Calculated properties

| Compound | Space group | Case | Theory | Result | measured |
|---|---|---|---|---|---|
| NaZnAl2N3 | No. 194 | - | r2SCAN meta-GGA | magnetization M 0.00 μB per atom | - |
| Cs2ZnSb2Te5 | No. 62 | - | HSEsol | computed band gap 1.23 eV | - |
| CoMoF7 | No. 65 | - | r2SCAN+U+rVV10 | magnetization M 0.00 μB per atom | - |
| Ag2ScRuO5 | No. 2 | - | r2SCAN meta-GGA | magnetization M 0.00 μB per atom | - |
| Ga5Ge3 | No. 6 | - | r2SCAN meta-GGA | magnetization M 0.00 μB per atom | - |
| CuFe2SnC2O4F12 | C2/c | - | r2SCAN+rVV10 | magnetization M 0.05 μB per atom | - |
| V2WO7 | No. 14 | - | r2SCAN+U | computed minimum direct energy gap 0.83 eV | - |
| GeSb2S7 | No. 1 | - | r2SCAN+rVV10 | heat of formation -0.22 eV/atom | - |
| BiCuP2Se6 | No. 148 | - | r2SCAN+rVV10 | cell volume per atom 25.2 Å3/atom | volume 24.65 Å³/atom (293 K, diffraction) |
| MgCoRh2 | No. 225 | double counting: fixed, bands: r2scan, kelvin: 600 | r2SCAN+DMFT at 600 K with a fixed double counting | magnetic-ion character at the poorer band edge in DMFT, set to 0 if gapless or if a wide band determines the gap 0.00 % | - |
| TaNb4Fe4As4 | No. 87 | (110) slab | r2SCAN meta-GGA | surface formation energy 1.61 J/m2 | - |
| Y2(CN2)3 (yttrium cyanamide) | No. 12 | - | AFQMC on cohesion (against r2SCAN) | AFQMC correction to E_coh 0.00 eV/atom | - |
| NiFe2V4B7N7Br6Cl8 | No. 1 | - | r2SCAN+rVV10 | mass per unit volume 3.56 g cm⁻³; energy relative to competing phases 32 meV atom⁻¹; cohesion energy 5.08 eV/atom | - |
| Ti2VCo3H5 | P4/nmm | - | r2SCAN meta-GGA | shear modulus of elasticity 71 GPa; tensile modulus 188 GPa | - |
| ordered BaTe0.2S0.8 | No. 166 | compare: mixture | LDA against the same mixture relaxed again | ΔE_LDA vs. competing-phase mixture 17 meV atom⁻¹ | - |
| LiFe2Ge | No. 59 | - | r2SCAN meta-GGA | maximum magnetic moment on an individual atom 2.79 μB; volume magnetization μ0M 0.00 T; magnitude of the spin polarization at the Fermi level 0.00 %; ferromagnetic stabilization energy relative to the lowest competing magnetic order -31 meV per magnetic atom | - |
| Cs4(OH)I3 | No. 99 | - | AFQMC on cohesion (with the RPA's size correction) | AFQMC atomization energy per atom 3.02 eV/atom; relative correlation contribution to the cohesive energy 33 % | - |
| Ti4ON4 | No. 8 | - | r2SCAN meta-GGA | shear modulus of elasticity 151 GPa; tensile modulus 374 GPa | - |
| Zr3MnRuAlO | No. 216 | - | r2SCAN meta-GGA | bulk modulus 153 GPa | - |
| ordered Hf1.5Ti0.5N | No. 38 | - | r2SCAN meta-GGA | magnetization M 0.00 μB per atom | - |
| BiNbO5 | No. 144 | - | r2SCAN+rVV10 | cell volume per atom 14.9 Å3/atom | - |
| PtAu2ZrO5 | Pmn21 | - | r2SCAN+rVV10 | heat of formation -1.44 eV/atom | - |
| BaPoO3 | No. 161 | - | r2SCAN meta-GGA | cell volume per atom 17.5 Å3/atom | - |
| Y2BiO5 | No. 71 | - | r2SCAN+rVV10 | magnetization M 0.00 μB per atom | - |
| CuZr2N3 | No. 166 | - | a learned potential, at 300 K with vibrations, on a structure that the potential relaxed and DFT didn't | MLIP atomic volume at 300 K with phonon contributions 13.21 Å3/atom | - |
| CoBe3O | P-4m2 | (101) surface, no spin | DFT (PBEsol) | surface formation energy 2.28 J/m2 | - |
| ScGe3As5 | No. 156 | - | r2SCAN+rVV10 | mass per unit volume 5.19 g cm⁻³; energy relative to competing phases 91 meV atom⁻¹; cohesion energy 3.83 eV/atom; density of states at the Fermi energy 0.11 per eV per atom | - |
| MoPdAg2 | P21/m | - | r2SCAN meta-GGA | mass per unit volume 10.66 g cm⁻³; energy relative to competing phases 35 meV atom⁻¹; cohesion energy 3.89 eV/atom; density of states at the Fermi energy 0.31 per eV per atom | - |
| AlPO4 (aluminium orthophosphate) | No. 69 | - | DD-RSH-CAM | computed band gap 7.79 eV | AlPO4 (phase not stated): optical gap 8.1 eV |
| Fe2MoAl | No. 225 | - | r2SCAN meta-GGA | computed band gap 0.00 eV | - |
| In4Bi3Sb | No. 121 | - | r2SCAN+rVV10 | bulk modulus 40 GPa | - |
| Ta2Co3Ni | R-3m | (01-12) surface | r2SCAN meta-GGA | surface formation energy 2.93 J/m2 | - |